Calculated properties

r2SCAN+rVV10 on rescaled PBEsol geometries gives the (332) surface plane of titanium mononitride in #225 (unreconstructed, vicinal to N-terminated (111), second most stable step-edge termination (PBEsol, mid-range chemical potentials), lowest-coordinated atom 2-fold N, excess of 0.33 N atoms per period relative to bulk plus terraces) (remark: not checked against measurements) an E$_{vac}$ − E$_{F}$ of 7.3 eV. Measurements on TiN (Fm-3m) find a work function of 4.7 eV.

RPBE predicts that Ti/Cu(111) surface alloy with 0.25 ML Ti in the top layer (remark: the added element's arrangement is assumed) has an E$_{vac}$ − E$_{F}$ of 4.2 eV.

r2SCAN+rVV10//rev-vdW-DF2 predicts that the (110) surface of PtSi in Pnma (outer planes as cut: Si/Si/Pt2/Si at depths of 0.0/0.4/1.0/1.5 Å, axes: 5.7 × 3.6 × 6.0 Å) (remark: not checked against measurements) has an E$_{vac}$ − E$_{F}$ of 4.8 eV. Measurements on PtSi (Pnma) find a work function of 5.4 eV (300 K).

optB88-vdW//rev-vdW-DF2 predicts that the (100) surface of ZrSi2 in Cmcm (axes: 3.7 × 14.8 × 3.7 Å) (remark: not checked against measurements) has an E$_{vac}$ − E$_{F}$ of 4.6 eV. Experiment gives ZrSi2 (Cmcm) a work function of 3.95 eV.

RPBE//rev-vdW-DF2 predicts that the (100) surface plane of nickel monoaluminide in #221 (outer planes as cut: Ni/Al/Ni/Al at depths of 0.0/1.4/2.9/4.3 Å) (remark: not checked against measurements) has an E$_{vac}$ − E$_{F}$ of 4.5 eV. When NiAl (Pm-3m) is measured, the work function is 4.8 eV (single crystal, (110) face).

r2SCAN+rVV10 on rescaled PBEsol geometries gives the (30-31) surface plane of ruthenium metal in #194 (vicinal, unreconstructed, terrace plane: (10-10), terrace termination: short d$_{12}$, edge termination: 2nd lowest PBEsol energy, min. CN: 6 (Ru)) (remark: not checked against measurements; run without spin, though a magnetic state lies lower) an E$_{vac}$ − E$_{F}$ of 4.5 eV. Experimentally, Ru (hexagonal close packed, P63/mmc) has a work function of 4.71 eV.

RPBE on rescaled PBEsol geometries predicts that the (775) surface of Rh in Fm-3m (unreconstructed, vicinal to (111)) (remark: not checked against measurements) has an E$_{vac}$ − E$_{F}$ of 4.8 eV. When Rh (Fm-3m) is measured, the work function is 4.98 eV (thermionic emission).

RPBE on rescaled PBEsol geometries predicts that the (310) surface plane of molybdenum disilicide (C11b structure, unreconstructed, vicinal to (110)) (remark: not checked against measurements) has an E$_{vac}$ − E$_{F}$ of 4.4 eV.

RPBE//rev-vdW-DF2 predicts that the (101) surface of Rh2Si in Pnma (outer planes as cut: Rh/Si/Si/Rh at depths of 0.0/0.2/1.3/1.5 Å, axes: 5.5 × 3.9 × 7.4 Å) (remark: not checked against measurements) has an E$_{vac}$ − E$_{F}$ of 4.4 eV.

rev-vdW-DF2 gives the (011) surface plane of nickel monosilicide in #62 (outer planes as cut: Ni2/Ni2/Si2/Si2 at depths of 0.0/0.4/1.1/2.1 Å, axes: 5.2 × 3.4 × 5.6 Å) (remark: not checked against measurements) an E$_{vac}$ − E$_{F}$ of 4.8 eV. When NiSi (Pnma) is measured, the work function is 4.82 eV.

optB88-vdW//rev-vdW-DF2 gives the (101) surface plane of titanium monosilicide in #62 (outer planes as cut: Si/TiSi/Ti/Ti at depths of 0.0/0.4/1.4/1.8 Å, axes: 6.5 × 3.6 × 5.0 Å) (remark: not checked against measurements) an E$_{vac}$ − E$_{F}$ of 4.8 eV.

rev-vdW-DF2 predicts that the (111) surface plane of iridium monosilicide in #62 (outer planes as cut: Ir/Si/Ir/Si2 at depths of 0.0/0.8/1.1/1.2 Å, axes: 5.6 × 3.3 × 6.3 Å) (remark: not checked against measurements) has an E$_{vac}$ − E$_{F}$ of 5.0 eV. When IrSi (Pnma) is measured, the work function is 5.08 eV (photoemission in UHV).

RPBE//rev-vdW-DF2 gives the (112) surface of WSi2 in I4/mmm (outer planes as cut: Si/W/Si/Si at depths of 0.0/0.7/1.3/2.0 Å, axes: 3.2 × 3.2 × 7.9 Å) (remark: not checked against measurements) an E$_{vac}$ − E$_{F}$ of 4.6 eV. Measurements on WSi2 (I4/mmm) find a work function of 4.7 eV (approximate mid-value of reported values).

optB88-vdW//rev-vdW-DF2 gives the (111) surface plane of cobalt disilicide in #225 (outer planes as cut: Si/Co/Si/Si at depths of 0.0/0.8/1.5/3.1 Å) (remark: not checked against measurements) an E$_{vac}$ − E$_{F}$ of 5.2 eV. As measured, CoSi2 (Fm-3m) has a work function of 4.55 eV (polycrystal).

PBEsol gives the (5 -1 1) surface of Al in Fm-3m (unreconstructed, vicinal to (100)) (remark: not checked against measurements) an E$_{vac}$ − E$_{F}$ of 4.2 eV.

r2SCAN+rVV10//rev-vdW-DF2 gives the (210) surface plane of nickel disilicide in #225 (outer planes as cut: Ni/Si2/Ni/Si2 at depths of 0.0/0.6/1.2/1.8 Å) (remark: not checked against measurements) an E$_{vac}$ − E$_{F}$ of 4.6 eV. Experiment gives NiSi2 (Fm-3m) a work function of 5.03 eV.

r2SCAN+rVV10//rev-vdW-DF2 gives the (001) surface plane of CuAl in #12 (outer planes as cut: Al/Al/Cu2/AlCu at depths of 0.0/0.2/1.5/2.8 Å, axes: 12.1 × 4.1 × 6.9 Å) (remark: not checked against measurements) an E$_{vac}$ − E$_{F}$ of 4.2 eV.

PBEsol predicts that Ir(111) under 1.5% of biaxial compression has an E$_{vac}$ − E$_{F}$ of 5.6 eV.

r2SCAN+rVV10//rev-vdW-DF2 predicts that the (102) surface plane of dinickel silicide in #62 (outer planes as cut: Si/Si/Si/Ni at depths of 0.0/0.1/0.2/0.4 Å, axes: 5.0 × 3.7 × 7.0 Å) (remark: not checked against measurements) has an E$_{vac}$ − E$_{F}$ of 4.8 eV. Measurements on Ni2Si (Pnma) find a work function of 4.94 eV.

RPBE on rescaled PBEsol geometries predicts that the (01-16) surface plane of titanium in #194 (unreconstructed (0001) vicinal) (remark: not checked against measurements) has an E$_{vac}$ − E$_{F}$ of 3.7 eV. In the lab, Ti (phase not stated) shows a work function of 4.16 eV (thermal work function, thermionic).

RPBE//rev-vdW-DF2 gives the (211) surface plane of Mo$_{3}$Al in #223 (outer planes as cut: Al2Mo2/Mo2/Mo2/Al2Mo2 at depths of 0.0/0.5/1.5/2.0 Å) (remark: not checked against measurements) an E$_{vac}$ − E$_{F}$ of 3.8 eV.

optB88-vdW//rev-vdW-DF2 gives the (0001) surface of Ti5Si3 in P63/mcm (outer planes as cut: Ti3Si3/Ti2/Ti3Si3/Ti2 at depths of 0.0/1.3/2.6/3.8 Å) (remark: not checked against measurements) an E$_{vac}$ − E$_{F}$ of 4.5 eV. In the lab, Ti5Si3 (P63/mcm) shows a work function of 3.71 eV.

r2SCAN gives decohesion at a (100) layer of interstitial hydrogen atoms in molybdenum in #229 (H sheet density 20.14 nm⁻² (2 per primitive in-plane cell), no net charge, cleaved between atomic layers 1.58 Å apart, then relaxed with H on the surface) (remark: may depend on the slab's thickness; r2SCAN probably overstates the clean faces' magnetism) an E$_{vac}$ − E$_{F}$ (of the face with H) of 4.8 eV.

optB88-vdW//rev-vdW-DF2 gives the (110) surface of ScSi in Cmcm (outer planes as cut: Sc/Sc/Si/Si at depths of 0.0/1.0/2.1/2.7 Å, axes: 4.0 × 9.9 × 3.7 Å) (remark: not checked against measurements) an E$_{vac}$ − E$_{F}$ of 3.6 eV.